Calculated properties

Formula & Symmetry & System & Functional & Remark & Volume [Å³ per atom] & measured \\
\hline
FeIr3 & P63/mmc & - & r2SCAN meta-GGA & not the ground state & 13.8 & - \\
A15 V3Co & - & +1% (110) biaxial strain & r2SCAN+rVV10 & - & 12.3 & - \\
hexagonal CaAuBi & P63mc & - & PET-MAD-S 1.6 (machine-learned potential) & - & 26.2 & CaAuBi (F-43m): volume 26.80 Å³/atom (diffraction) \\
rhombohedral Ti2PbN & R-3m & - & r2SCAN-L & - & 15.4 & - \\
trigonal HgSe (mercuric selenide) & P3221 & - & r2SCAN meta-GGA & - & 27.8 & HgSe (F-43m): volume 28.07 Å³/atom (diffraction) \\
orthorhombic TaVIr10 & Imm2 & +2.4% (001) biaxial strain & DFT (PBEsol) & - & 14.6 & - \\
orthorhombic Sr2Cr2O5 & Pmmm & ferromagnetic (001) sheets with alternating magnetization & r2SCAN meta-GGA & - & 12.7 & - \\
triclinic C4H9NO2Se & P-1 & external pressure of 1.5 GPa & rVV10 & doubtful: the cell isn't fully relaxed & 8.5 & - \\